When GeAs2Te4 (space group R-3m, no. 166) is calculated with r2SCAN+rVV10, the heat of formation is 0.00 eV atom⁻¹.

When Mn2Co3NiSi2 (space group R3m, no. 160) is calculated with r2SCAN, the heat of formation is -0.49 eV atom⁻¹.

We ran r2SCAN on SrPa2O6 (space group P63/mmc, no. 194) and found that its heat of formation is -3.78 eV atom⁻¹.

When RbCaBi (space group P4/nmm, no. 129) is calculated with PBE, the volume is 43.8 Å³ per atom.

We ran r2SCAN+rVV10 on manganese telluride (space group P-3m1, no. 164) and found that its magnetization M is 0.00 μB/atom.

We ran r2SCAN+U on cubic potassium manganese chloride and found that its theoretical density is 2.62 g/cm^3 and its ΔE vs. competing phases is 22 meV/atom. When KMnCl3 (tetragonal perovskite) is measured, the density is 2.67 g/cm³ (flotation in toluene).

We ran r2SCAN+rVV10 on ordered Mg0.25Hg0.75Se (space group R3m, no. 160) and found that its magnetization M is 0.00 μB/atom.

We ran r2SCAN on ScZrC2 (space group R-3m, no. 166) and found that its heat of formation is -0.66 eV atom⁻¹.

We ran r2SCAN+U on Fe4SiO5(PO4)F (space group I-4m2) and found that its largest altermagnetic band splitting is 0.44 eV, its mean altermagnetic spin-splitting energy ⟨ΔE⟩ is 0.167 eV and its E(lowest non-altermagnetic order) − E(lowest altermagnetic order) is 7.7 meV per magnetic atom.

We ran r2SCAN on ZnAlO(PO4) (space group C2/m, no. 12) and found that its theoretical density is 3.70 g/cm^3 and its cohesive energy of the solid is 5.37 eV atom⁻¹.

When molybdenum trioxide (space group Pm, no. 6) is calculated with HSE06, the computed E_g^dir is 1.83 eV. As measured, MoO3 (orthorhombic alpha-MoO3, Pnma) has a smallest direct gap of 3.2 eV (nanostructure, diffuse reflectance spectroscopy).

We ran r2SCAN on CrCoBe4 (space group F-43m, no. 216) and found that its magnetization M is 0.50 μB/atom.